How well do first-principles methods describe InBi (P4/nmm)?

Resistivity at 300 K
- calculated, r2SCAN meta-GGA: 48 μΩ cm
- calculated, PBEsol + spin-orbit coupling: 78 μΩ cm
- calculated, GGA-PBEsol: 26.38 μΩ cm
- expt.: 100 μΩ cm

Debye temperature
- calculated, MACE-MPA-0 (machine-learned potential): 119.3 K
- calculated, PET-OMat-S (machine-learned potential): 121.8 K
- calculated, r²SCAN+rVV10: 148 K
- expt.: 139.8 K (calorimetric, low-temperature specific heat)
- expt.: 140 K (B10 tetragonal, calorimetric, low-temperature limit)
- expt.: 120 K (single crystal, calorimetric, adiabatic heat-pulse calorimetry)